Experimentally, YFe2 (Fd-3m) has a saturation moment per atom of 1 μB (10 K, saturation magnetisation).
Task: estimate the rev-vdW-DF2 result for C15 YFe2 (Fd-3m).
Answer: net magnetic moment 0.98 μB/atom

When CoSb3 (Im-3) is measured, the formation enthalpy is -16 kcal/mol (single crystal, 298 K).
Task: estimate the revPBE+D3 result for CoSb3 skutterudite.
Answer: formation energy -0.21 eV/atom

In experiments on H2Y (Fm-3m), the volume is 12.02 Å³/atom (diffraction).
Q: What does revTPSS give for delta-H2Y (Fm-3m)?
A: The volume is 11.7 Å³/atom.

In experiments on Cu3S4V (P-43m), a = 5.37 Å.
Q: What does PBE0 give for sulvanite Cu3S4V?
A: The lattice constant a is 5.452 Å.